Calculated properties

crystal	space group	system	method	remark	formation enthalpy [eV atom⁻¹]	expt.
orthorhombic NiPr	Cmcm	-	PBEsol	-	-0.27	formation enthalpy -56.2 kJ/mol (CrB type)
D0a NbNi₃	-	-	r2SCAN+rVV10	-	-0.28	formation enthalpy -130 kJ/mol (give or take 0.049, by calorimetry)
rock-salt yttrium monoantimonide	Fm-3m	-	SCAN	-	-1.29	formation enthalpy -249.3 kJ/mol (powder, high-temperature direct synthesis calorimetry)
C15 GdIr₂	-	based on the r2SCAN crystal structure	RPA	-	-0.77	formation enthalpy -210 kJ/mol (powder, direct synthesis calorimetry)
orthorhombic EuGa₂Se₄	Fddd	-	revPBE+D3	-	-1.03	-
layered LiO₂V	R-3m	-	vdW-DF-cx	-	-2.36	-
tetragonal zinc tin antimonide	I-42d	-	RPBE	-	-0.09	-
L21 Pd₂SnZr	-	-	PET-MAD (a learned potential that was trained on r2SCAN), at its own relaxed structure and not DFT's	-	-0.75	-
spinel CoCr2O4	Fd-3m	-	r2SCAN+U	-	-2.13	formation enthalpy -1438 kJ/mol (298 K)
tetragonal CsAuBr3 perovskite	I4/mmm	-	r2SCAN+D4	-	-1.02	-
Ag4V2O7	Pbca	-	HSE06	it relaxed far from the starting structure	-1.37	-
tetragonal Br₅RbSn₂	I4/mcm	-	PBEsol	-	-1.04	-
2H-tungsten(IV) selenide	P6₃/mmc	-	vdW-DF3-opt2	-	-0.56	formation enthalpy -0.6409 eV/atom (powder, 298.15 K, fluorine combustion calorimetry)
B20 AlPt	-	-	B3LYP	-	-1.25	formation enthalpy -47.95 kcal/mol (298 K)
orthorhombic IrV	-	-	rVV10	-	-0.51	-
hexagonal Ga₂Y	P6/mmm	-	r2SCANh	-	-0.79	formation enthalpy -204.3 kJ/mol, or -0.7058 eV/atom (powder, high-temperature direct synthesis calorimetry)
Ca2Fe2O5	Pnma	-	PBE	-	-2.08	formation enthalpy -511.3 kcal/mol (298 K)
tetragonal copper iron diselenide	P-42m	-	RPBE	-	-0.28	-
cubic potassium metatantalate	Pm-3m	-	rev-vdW-DF2	-	-2.85	formation enthalpy -1408 kJ/mol (perovskite, powder, calorimetry)
C11b CuHf₂	-	-	B3LYP	-	-0.16	-
rock-salt thulium monoarsenide	Fm-3m	-	vdW-DF2	-	-1.46	formation enthalpy -72.8 kcal/mol, or -1.58 eV/atom (NaCl structure)
β-trigermanium tetranitride	P6₃/m	-	optB88-vdW	-	-0.11	Ge3N4 (phase not stated): formation enthalpy -65.3 kJ/mol (298 K)
rock-salt magnesium monosulfide	-	-	B3LYP	-	-1.68	formation enthalpy -84.39 kcal/mol (298 K)
Ba2InSbSe5	Cmc21	-	HSE06	-	-1.32	-
demicheleite-(Br) (BiSBr)	Pnma	-	HSE06, corrected for spin-orbit coupling	-	-0.47	formation enthalpy -168.2 kJ/mol (powder, 298 K, decomposition pressure measurements)
orthorhombic chromium monoarsenide	Pnma	-	PBE	-	-0.20	-
Heusler LiPd2Ge	Fm-3m	-	rVV10	-	-0.55	-
cubic La₃Te₄	I-43d	-	BEEF-vdW	-	-1.59	-
hexagonal Ge₃Ti₅	P6₃/mcm	-	rVV10	-	-0.61	formation enthalpy -558.4 kJ/mol, or -0.7234 eV/atom (powder, 298 K, Knudsen effusion mass spectrometry)
tetragonal caesium superoxide	-	-	PBEsol	-	-0.92	formation enthalpy -295 kJ/mol (CaC2 type)
tetragonal palladium monosulfide	-	-	r2SCAN+rVV10	-	-0.47	formation enthalpy -75 kJ/mol
sulvanite copper niobium selenide	-	-	RPBE	-	-0.51	-